crystal, space group, case, expt., functional, result
O3SbSc, "Pnma, no. 62", -, -, DFT (r2SCAN), volume 12.8 Å³/atom
CaGe2LaRh2, "Pmma, no. 51", -, -, DFT (r2SCAN), volume 21.1 Å³/atom
Sr5La7Cu12O36, C2, compare: mixture, -, LDA against the same mixture, energy in LDA above the mixture of its competing phases 16 meV per atom
Al4EuY, "F-43m, no. 216", -, -, "the Hubbard-I limit (on PBEsol, with multiplets scaled to measurement)", f ion's valence in the Hubbard-I limit 2
three-coordinate F in the HfO2 layer of a HfO2 (4 nm)/SiO2 (1.205 nm) gate stack with an interface dipole of +0.4 V, -, -, -, hybrid DFT (HSE06), binding energy 0.000 eV
AuBiPd6, "Fm-3m, no. 225", -, -, r2SCAN+rVV10, net magnetic moment 0.00 μB/atom
MgRh2Te4, "C2/m, no. 12", (20-1)-oriented surface, -, "learned potential, on a structure that it relaxed and DFT didn't", "adsorption energy of C by a learned potential, which relaxed the structure 4.66 eV; adsorption energy of CH3 by a learned potential, which relaxed the structure 0.87 eV; adsorption energy of C less that of CH3 by a learned potential, which relaxed the structure 3.78 eV"
As4Ni3Np2, "Pm, no. 6", -, -, DFT (r2SCAN), net magnetic moment 0.02 μB/atom
"2H-SiC layer (7 µm, 1e16 cm⁻³ doping)", -, -, -, DFT (PBEsol), energy above the binaries 0.6 meV per atom
Si2O(PO4)2, R-3m, -, -, DFT (r2SCAN), density 2.43 g/cm³; energy above competing phases 129 meV/atom; cohesive energy 5.71 eV/atom
Hg2O7Ta2, "Fd-3m, no. 227", -, -, r2SCAN+rVV10, volume 13.0 Å³/atom
AgCl16F16K7Sc8, "Fmm2, no. 42", -, -, DFT (r2SCAN), density 2.52 g/cm³; energy above competing phases 10 meV/atom; cohesive energy 4.71 eV/atom
AgLiO2, "C2/m, no. 12", (100)-oriented surface, -, r2SCAN+rVV10, surface energy 0.64 J/m2
Se2Zr, "Fd-3m, no. 227", -, "Se2Zr (P-3m1): band gap 1.12 eV (single crystal, optical absorption)", r2SCAN+rVV10, calculated band gap 0.24 eV
CBrI(CH3)(CN), -, -, -, r2SCAN-D4, lattice energy 65.4 kJ/mol; molar volume 93.9 cm³/mol
BaMg2Al2N4, Cm, interstitial H, -, "the study of a defect (r2SCAN, against HSE06's band edges)", "formation energy of interstitial H⁺ at the valence-band top -0.89 eV; defect's formation energy in mid-gap, under the growth that favours it 0.78 eV"